When Co7Zn [Fm-3m] is calculated with DFT (r2SCAN), the energy of formation is 0.05 eV per atom.
When KScSe₂O₈ [#12] is calculated with DFT (r2SCAN), the field gradient Vzz (K) is -1.68 ×10²¹ V/m², the field gradient's asymmetry (K) is 0.08, the quadrupole coupling size (K) is 2.45 MHz, the highest NQR line (K) is 1.23 MHz, the field gradient Vzz (Sc) is -1.30 ×10²¹ V/m² and the field gradient's asymmetry (Sc) is 0.63.
When GaAu₂ [#11] is calculated with DFT (r2SCAN), the states at the Fermi level per eV per atom of its element (Au 5d) is 0.10, the states at the Fermi level per eV per atom of its element (Ga 4s) is 0.14 and the states at the Fermi level per eV per atom of its element (Ga 4p) is 0.36.
When In₃YSe₆ [#11] is calculated with r²SCAN+rVV10, the mean Bader basin volume (Y) is 15.2 Å³, the mean Bader basin volume (In) is 17.1 Å³ and the mean Bader basin volume (Se) is 30.0 Å³.
We ran r²SCAN+rVV10 on Fr₂HBr [#166] and found that its energy of formation is -1.07 eV per atom.
When HoNd₂Cs₃Te₆ [#12] is calculated with r²SCAN+rVV10 (remark: 4f levels left out), the theoretical band gap is 1.50 eV.
We ran DFT (r2SCAN) on ZrVAl6 [P4/mmm] and found that its volume is 15.9 Å³ per atom.
When Cs₂U₂O₁₆Se₃ [#113] is calculated with DFT (r2SCAN), the volume is 17.8 Å³ per atom. Experiment gives it a volume of 17.23 Å³/atom (150 K, diffraction).
We ran DFT (r2SCAN) on Rh2TaAl [P4/mmm] and found that its nearest neighbours (Rh–Al) is 2.57 Å and its nearest neighbours (Rh–Ta) is 2.79 Å.
When ordered Hg₀.₅Cd₀.₅At₂ [#115] is calculated with r²SCAN+rVV10, the electron mass (in the ab plane) is 0.14 m_e and the electron mass (along c) is 0.19 m_e.
When Ga₄CoY₂Ge₂ [#139] is calculated with DFT (r2SCAN), the permittivity at 633 nm (ε1) is 6.1 and the permittivity at 633 nm (ε2) is 20.
We ran DFT (r2SCAN) on Ga₂PtIrSr [#129] and found that its elastic constant (C11) is 164 GPa, its elastic constant (C12) is 77.0 GPa, its elastic constant (C13) is 95.0 GPa, its elastic constant (C33) is 154 GPa, its elastic constant (C44) is 40.5 GPa and its elastic constant (C66) is 38.9 GPa.
We ran DFT (r2SCAN) on ordered CaMg₀.₅Zn₁.₅ [#166] and found that its width of hyperbolic range is 0.00 eV and its mean interband ε2 from 800 to 2500 nm is 34.
When C₁₂H₃₆Cl₂P₄W [#121] is calculated with r²SCAN+rVV10, the energy of formation is -0.25 eV per atom.
When VLi₂Cl₄ [#65] is calculated with r²SCAN+U, the hole mass (along c) is 4.5 m_e, the hole mass (along a) is 10 m_e and the hole mass (along b) is 36 m_e.
When NiNpSn2O8 [Cmmm] is calculated with r²SCAN+U shifted to the HSE06 gap, the onset of direct absorption at 1 per μm is 3.44 eV, the theoretical onset above band gap is 0.29 eV, the onset of direct absorption at 10 per μm is 3.81 eV, the direct absorption at 589 nm is 0.00 per μm and the efficiency of an ideal solar cell 0.5 μm thick by direct absorption is 1.4 %.